When Al₂ScYO₆ in No. 164 (ε_biax = -1.2% in the (101̄0) plane) is calculated with r2SCAN, the average volume per atom is 10.9 Å³ per atom. We ran PET-OMat-S (machine-learned potential) on Sn3Ge2C in Imm2 (remark: without LO-TO splitting) and found that its maximum zone-center phonon frequency (no LO-TO splitting) is 581 1/cm. When SnSi2C3 in I-4m2 (+2.4% biaxial strain in the (001) plane) is calculated with SCAN, the average volume per atom is 12.4 Å³ per atom. When zinc metatitanate (ZnTiO₃) in No. 148 (cell parameters taken from CdTiO₃) is calculated with HSE06, the calculated min. direct gap is 4.768 eV. In the lab, unstrained ZnTiO3 (R-3) shows a band gap of 3.1 eV. We ran MACE-MPA-0 (machine-learned potential) on yttrium niobate (YNbO₄) in No. 65 (at 1.5 GPa) and found that its average volume per atom is 13.6 Å³ per atom. Experimentally, YNbO4 (C2/c) at ambient pressure has a volume of 12.22 Å³/atom (diffraction). We ran PBEsol on a two-dimensional structure of Sn₅CdO₆ (cell parameters taken from MgSn₅O₆) and found that its average distance from each atom to its closest neighbor is 2.199 Å, its thickness between the outermost atoms is 2.495 Å and its mean distance between the cadmium site and the 4 closest atoms is 2.175 Å. When Na₆SbBi in No. 187 (+0.5% uniaxial strain parallel to [11̄00]) is calculated with PBE, the calculated bandgap is 0.00 eV. When wurtzite cadmium sulfide in No. 186 (at 2 GPa) is calculated with PET-MAD-S 1.6 (machine-learned potential), the average volume per atom is 24.6 Å³ per atom. As measured, CdS (P63mc) at ambient pressure has a volume of 25.12 Å³/atom (diffraction). We ran PBE on SnSiGe2O8 in P-1 and found that its calculated min. direct gap is 1.468 eV. When ZnSnO₂ in No. 99 is calculated with r2SCAN (remark: doubtful: it includes the strain energy of another functional's geometry), the formation energy from the elements is -1.24 eV atom⁻¹. We ran RPBE on Ru₃FeNi₄ in No. 166 (at 7.5 GPa) and found that its mean density of states in a window of roughly ±0.2 eV centred on EF is 1.421 states/eV per atom, its spin polarization near the Fermi level is -16.40 % and its highest spin magnetic moment among all atomic sites is 2.587 μ_B. When MnInSr₂O₅F in No. 47 is calculated with r2SCAN (remark: not the ground state), the magnetic moment is 0.31 Bohr magnetons per atom. When Al₃Ga₂P₃As₂ in No. 160 (ε_biax = +1.5% in the (0001) plane) is calculated with PET-OMat-S (machine-learned potential), the E_strain is 4.988 meV/atom and the average in-plane stress (tensile positive) is 2.374 GPa. When marcasite-type ruthenium diantimonide (ε_biax = -0.75% in the (100) plane) is calculated with PBE (remark: doubtful: so small a gap may close between the k-points), the calculated bandgap is 0.04 eV. In the lab, unstrained RuSb2 (Pnnm) shows a band gap of 0.3 eV (powder, 300 K, thermal activation of conductivity). We ran AM05 on AlB2-type zirconium diboride (ε_biax = -1.2% in the (0001) plane) and found that its mean density of states in a window of roughly ±0.2 eV centred on EF is 0.098 states/eV per atom, its E_strain is 5.228 meV/atom and its average in-plane stress (tensile positive) is -7.118 GPa. When AlGaPAs in No. 160 (ε_biax = +1% in the (112̄0) plane) is calculated with PBEsol (remark: without LO-TO splitting), the maximum zone-center phonon frequency (no LO-TO splitting) is 414 1/cm. When Nb₂FeCdO₇ in No. 46 is calculated with r2SCAN, the highest spin magnetic moment among all atomic sites is 3.660 μ_B. When RuLaCa₂O₆ in No. 148 (cell parameters taken from Sr₂LaRuO₆) is calculated with r2SCAN, the average distance from each atom to its closest neighbor is 2.118 Å and the mean distance between the calcium site and the 6 closest atoms is 2.451 Å. When a two-dimensional structure of ReMoS₄ (in-plane strain: +1%, biaxial) is calculated with PBE+SOC, the E_vac − EF is 4.50 eV. When TiSnS4 in P-3m1 is calculated with LDA, the lowest Γ-point phonon frequency excluding acoustic modes (imaginary reported as negative) is 33.99 1/cm. When TiW2NbC4 in Pmm2 is calculated with MACE-MPA-0 (machine-learned potential), the Voigt–Reuss–Hill shear modulus is 139.6 GPa, the polycrystalline Young's modulus (Hill) is 370.8 GPa, the Poisson's ratio νH in the Hill approximation is 0.328, the isotropic aggregate VP is 7.104 km/s, the speed of sound (shear waves, polycrystal) is 3.595 km/s and the elastic Debye temperature θD is 544.6 K. We ran MACE-MPA-0+D3(BJ) (machine-learned potential) on ScTaO4 in Cmc21 and found that its lowest Γ-point phonon frequency excluding acoustic modes (imaginary reported as negative) is 56.71 1/cm. We ran SevenNet-l3i5 (machine-learned potential) on TiSi₂O₆ in No. 21 (P2 site ordering, fraction of unlike pairs = 67%) and found that its energy per atom referenced to the C222-ordered phase with 67% unlike pairs is -0.001 meV/atom. We ran MACE-MPA-0 (machine-learned potential) on Cu₃Mn₅ in No. 139 (remark: not the ground state) and found that its lowest Γ-point phonon frequency excluding acoustic modes (imaginary reported as negative) is 101.1 1/cm. When copper(II) sulfide (CuS) in No. 216 is calculated with PBE, the second-order elastic constant C44 is 25.57 GPa, the Poisson's ratio νH in the Hill approximation is 0.404, the isotropic aggregate VP is 4.877 km/s, the speed of sound (shear waves, polycrystal) is 1.961 km/s and the elastic Debye temperature θD is 252.7 K. We ran PBEsol on TiTaSi₄ in No. 22 and found that its mass density is 6.693 g/cm³, its average distance from each atom to its closest neighbor is 2.536 Å, its unit-cell parameter a is 4.778 Å, its unit-cell parameter b is 8.248 Å, its unit-cell edge length c is 8.591 Å and its mean distance between the tantalum site and the 10 closest atoms is 2.684 Å. We ran SevenNet-0 (machine-learned potential) on ordered SnS₀.₅Se₀.₅ in No. 123 (+1.6% uniaxial strain parallel to [100]) (remark: without LO-TO splitting) and found that its maximum zone-center phonon frequency (no LO-TO splitting) is 70 1/cm. When zirconium germanate (ZrGeO₄) in No. 88 is calculated with PBE, the average volume per atom is 10.8 Å³ per atom. In the lab, it shows a volume of 10.41 Å³/atom (diffraction). When Zn₂Cu₃Ca in No. 65 is calculated with PET-MAD-S 1.6 (machine-learned potential), the bulk modulus is 83 GPa. When demicheleite-(I) (bismuth sulfoiodide) is calculated with rev-vdW-DF2, the average volume per atom is 30.7 Å³ per atom. In the lab, it shows a volume of 29.62 Å³/atom (diffraction). We ran PBE on Al₂GaInS₆ in No. 8 and found that its formation energy from the elements is -0.78 eV atom⁻¹. When hexagonal lanthanum oxide (ε_biax = +0.8% in the (0001) plane) is calculated with PBEsol (remark: doubtful), the hole effective mass mh* harmonically averaged over directions is 1.765 m₀.